Q: What does r2SCAN give for Cd15Hg16MoO16Se16 in P1, #1?
A: The shear modulus is 13 GPa and the Young's modulus is 35 GPa.

Task: estimate the r2SCAN result for CuSiZr4(0 0 1) in P4/mcc, #124.
Answer: surface energy 1.84 J/m2

Q: What does r2SCAN give for Er4CuS3 in Cmmm?
A: The shear modulus is 46 GPa and the Young's modulus is 118 GPa.

Q: What does a hybrid's calculation of manganese's light (HSE06 ΔSCF on r2SCAN+U's structure, scaled to measurement) give for Mg4O5Zn in Cmc21, #36?
A: The energy of Mn²⁺'s emission is 2.305 eV.

Task: estimate the r2SCAN result for GeYZn in P63/mmc, #194.
Answer: net moment 0.00 μB/atom

Q: What does r2SCAN give for L21 InMnPd2(3 3 1)?
A: The surface energy is 1.32 J/m2.

Q: What does r2SCAN+rVV10 give for Ge2SrZn in P21/m, #11?
A: The net moment is 0.00 μB/atom.

As measured, MoGe2 (β, MoSi2 type, I4/mmm) has a density of 8.91 g/cm³ (X-ray).
Task: estimate the PBEsol result for alpha-molybdenum digermanide.
Answer: density 8.63 g/cm³, energy above competing phases -130 meV/atom and states at Fermi level 0.13 per eV per atom

Experiment gives TiS3 (P21/m) a density of 3.22 g/cm³ (pycnometry).
Q: What does vdW-DF-cx give for TiS3 (titanium trisulphide) in P21/m, #11?
A: The density is 3.32 g/cm³ and the energy above competing phases is -53 meV/atom.

Task: estimate the the study of a defect (r2SCAN+rVV10, against HSE06's band edges, with one trapped carrier's self-interaction removed) result for Tl on Cd's site in HgCd3S4 in P-43m.
Answer: defect's formation energy in mid-gap, under the growth that favours it -0.06 eV

Q: What does r2SCAN give for Nb7Ti in Im-3m, #229?
A: The energy of formation is 0.02 eV/atom.

Q: What does PBEsol give for GeNZr2 in P63/mmc, #194?
A: The density is 7.22 g/cm³, the energy above competing phases is 96 meV/atom and the states at Fermi level is 0.40 per eV per atom.

Q: What does PET-MAD, on structures that it relaxed and DFT didn't give for the (0001) surface of In2Ta2NbSe6 in R32 (remark: on (0001), next to In)?
A: The energy of H2's fragments side by side by a learned potential, which relaxed the structures is 0.80 eV.

Task: estimate the r2SCAN result for Sm2RuIr3 in P63/mmc (remark: 4f moments left out).
Answer: net moment 0.00 μB/atom

Q: What does HSE06 give for Br6GdIn in C2, #5?
A: The calculated band gap is 3.70 eV.

Task: estimate the r2SCAN result for Ge7Sn(2 1 1) in P-43m, #215.
Answer: surface energy 1.05 J/m2

Q: What does r2SCAN+rVV10 give for CoGa3GeHo in I4/mmm, #139 (remark: 4f moments left out; the magnetic order is undecided)?
A: The net moment is 0.11 μB/atom.

Task: estimate the r2SCAN result for Ge4La5(0 0 1) in Pnma, #62.
Answer: work function 2.42 eV

Task: estimate the RPBE result for As2CuGa3Te2(0 0 1) in P-4m2, #115.
Answer: adsorption energy of C by RPBE 5.16 eV

Q: What does r2SCAN give for Al7N16NbTi8(3 0 1) in P-1, #2?
A: The work function is 2.63 eV.

Experimentally, AgTe (Pnma) has a density of 7.51 g/cm³ (empressite, natural massive mineral).
Q: What does r2SCAN+rVV10 give for AgTe in Pnma, #62?
A: The density is 7.55 g/cm³, the energy above competing phases is 8 meV/atom and the cohesive energy is 2.89 eV/atom.

Task: estimate the r2SCAN result for As2K3Te4(1 0 0) in C2/c, #15.
Answer: work function 3.92 eV

Q: What does HSE06 give for double perovskite strontium copper tellurate?
A: The calculated band gap is 3.53 eV.

Q: What does r2SCAN give for CuOSeY(0 0 1) in P4/nmm, #129?
A: The surface energy is 0.73 J/m2.